Computed values

| crystal | space group | system | functional | remark | result | experiment |
|---|---|---|---|---|---|---|
| orthorhombic MoPt | Pmma | - | BLYP | - | cell volume per atom 16.1 A^3/atom | - |
| tetragonal Ba3Zr2S7 | P4_2/mnm | - | optB88-vdW | - | unit cell dimension a 7.120 Å; cell length c 25.361 Å | a = 7.056, c = 25.371 Å (153 K, diffraction) |
| half-Heusler YPtSb | - | - | DFT (LDA) | - | cell volume per atom 22.7 A^3/atom | volume = 23.05 Å³/atom (diffraction) |
| tetragonal Li2EuGeS4 | I-42m | - | PBE+D3 | in its own antiferromagnetic order | net magnetization 0.00 μ_B/atom | - |
| monoclinic TaPt3 | P2_1/m | - | r²SCAN+D4 | - | cell volume per atom 15.5 A^3/atom | volume = 15.35 Å³/atom (diffraction) |
| monoclinic KClO3 | - | - | BEEF-vdW | - | unit cell dimension a 4.808 Å; cell parameter along the b axis 5.731 Å; cell length c 7.361 Å; β 110.16 ° | a = 4.657, b = 5.591, c = 7.099 Å (single crystal, single-crystal X-ray diffraction, on the paper's own axes) |
| tetragonal CaC2 | I4/mmm | - | HSEsol | - | calculated E_gap 2.43 eV | - |
| hexagonal Fe2BP3O12 | P6_3/m | - | rVV10 | - | E_form -2.04 eV/atom | - |
| orthorhombic InI | Cmcm | - | DFT-r2SCAN | - | E_form -0.54 eV/atom | formation enthalpy = -116.3 kJ/mol, or -0.6027 eV/atom (298 K) |
| scheelite-type NaIO4 | I4_1/a | - | r²SCANh | - | unit cell dimension a 5.306 Å; cell length c 11.785 Å | a = 5.32, c = 11.93 Å (scheelite type) |
| sursassite (Mn2Al3Si3O11(OH)3) | - | - | HSEsol | - | local spin moment on Mn 4.25 μ_B | - |
| hexagonal Pd2Ge | P-62m | - | r²SCAN0 | - | net magnetization 0.00 μ_B/atom | - |
| rutile FeF2 | P4_2/mnm | - | rVV10 | - | elastic stiffness constant C33 169 GPa; elastic stiffness constant C44 32.1 GPa; elastic stiffness constant C66 73.5 GPa | C33 = 184 GPa (1.5 K) |
| Laves phase CsBi2 | - | - | SCAN | - | E_form -0.40 eV/atom | - |
| orthorhombic BaEu2ZnO5 | Pnma | - | DFT-HSE06 | - | calculated E_gap 3.13 eV | - |
| zinc-blende GaAs | - | geometry: r2SCAN | r²SCAN with independent particles and G0W0's gap | - | electronic contribution to the dielectric constant 10.4 | electronic permittivity = 10.89 (listed as refractive index squared) |